We ran revPBE+D3 on wurtzite AlN (remark: without LO-TO splitting) and found that its highest optical phonon frequency at Γ is 731 cm-1. Measurements on AlN (F-43m) find a highest zone-centre phonon of 646 cm⁻¹ (film, infrared spectroscopic ellipsometry). When cubic AsB (F-43m, cubic) is calculated with BLYP, the formation energy from the elements is 0.03 eV per atom. When AsCNb2 MAX phase (P63/mmc, hexagonal) is calculated with r2SCAN0, the incompressibility is 236 GPa. In experiments on AsCNb2 (P63/mmc), the bulk modulus is 224 GPa (295 K, synchrotron X-ray diffraction in a diamond anvil cell to 41 GPa). We ran r2SCANh on cubic F3KMn and found that its lattice parameter a is 4.172 Å. In experiments on it, a = 4.19 Å (perovskite, 298 K, cubic or pseudocubic cell). When Cu2O5S2Sc2Sr3 (I4/mmm, tetragonal) is calculated with DFT (PBE), the formation energy from the elements is -2.40 eV per atom. We ran HSEsol on Ba2GaSe4 (P21/c, monoclinic) and found that its calculated bandgap is 1.91 eV. When Ba2GaSe4 (P21/c) is measured, the band gap is 1.63 eV (UV/vis/NIR diffuse reflectance). When 1T-Se2Ti is calculated with HSEsol, the incompressibility is 31 GPa. When defect chalcopyrite Ga2Se4Zn (I-4, tetragonal) (on the r2SCAN structure) is calculated with CAM-B3LYP, the calculated bandgap is 4.98 eV. In the lab, it shows a band gap of 2.2 eV (defect chalcopyrite, 298 K, approximate). When beta-NaFeO2-type GeN2Zn (on the r2SCAN structure) is calculated with CAM-B3LYP, the calculated min. direct gap is 6.30 eV. Experiment gives it a band gap of 3.4 eV (direct). We ran vdW-DF3-opt2 on MnSn2 (I4/mcm, tetragonal) (remark: in its own antiferromagnetic order) and found that its magnetic moment per atom is 0.00 μB/atom. We ran PBE0 on inverse spinel Fe3O4 and found that its calculated bandgap is 1.60 eV. We ran r2SCAN+rVV10 on Cs2Ge3S8Zn (P21/c, monoclinic) (remark: it relaxed far from the starting structure) and found that its V/N is 27.1 Å³ per atom. As measured, Cs2Ge3S8Zn (P21/c) has a volume of 27.55 Å³/atom (293 K, diffraction). We ran HSEsol on Be3Mn4Si3O12S (P-43n) and found that its calculated min. direct gap is 4.65 eV. When MnO3Si (P21/c, monoclinic) is calculated with RPBE, the incompressibility is 112 GPa. When it is measured, the bulk modulus is 102 GPa (clinopyroxene P21/c). We ran r2SCAN meta-GGA on C49 Si2Zr and found that its elastic modulus C12 is 77.0 GPa, its elastic modulus C13 is 87.0 GPa and its elastic modulus C33 is 298 GPa. When hexagonal GePd2 is calculated with r2SCAN+D3, the V/N is 14.8 Å³ per atom. When AlB2-type B2Mg (P6/mmm, hexagonal) is calculated with r2SCAN+D3, the lattice parameter a is 3.055 Å and the unit-cell parameter c is 3.488 Å. In the lab, it shows a = 3.086, c = 3.528 Å (powder XRD). We ran revTPSS on fluorite-type Cl2Sr (Fm-3m, cubic) and found that its G (polycrystalline average) is 14.7 GPa, its Young's modulus of a randomly oriented polycrystal is 38.8 GPa, its effective isotropic Poisson ratio is 0.316, its elastic modulus C11 is 69.4 GPa, its elastic modulus C12 is 18.1 GPa and its elastic modulus C13 is 18.1 GPa. Experimentally, it has a shear modulus of 14.41 GPa (fluorite, 298 K, Hill average of single-crystal constants, Brillouin scattering elastic constants), a Poisson's ratio of 0.328 (fluorite, 300 K, Hill average from single-crystal constants, resonance), a C11 of 70.2 GPa and a C12 of 17.3 GPa (195 K, ultrasonic pulse echo). We ran RPBE on Cr2HgS4 (Fd-3m, cubic) and found that its V/N is 20.4 Å³ per atom. When ilmenite FeO3Ti (R-3, rhombohedral) is calculated with vdW-DF3-opt2, the V/N is 10.2 Å³ per atom. Measurements on FeO3Ti (R-3) find a volume of 10.53 Å³/atom (diffraction). We ran r2SCAN meta-GGA on tetragonal BaO2 (I4/mmm) and found that its formation energy from the elements is -2.09 eV per atom. Measurements on BaO2 (I4/mmm) find a formation enthalpy of -151.9 kcal/mol (single crystal, 298 K). When AlS8V4 (F-43m, cubic) is calculated with DFT (PBEsol), the lattice parameter a is 9.507 Å. Experimentally, it has a = 9.656 Å (X-ray powder diffraction). When lacunar spinel GaSe8V4 (F-43m, cubic) is calculated with vdW-DF3-opt2, the formation energy from the elements is -0.75 eV per atom. We ran DFT (PBEsol) on Au2Sc (I4/mmm, tetragonal) and found that its formation energy from the elements is -0.85 eV per atom. Measurements on it find a formation enthalpy of -250.2 kJ/mol (high-temperature direct synthesis calorimetry).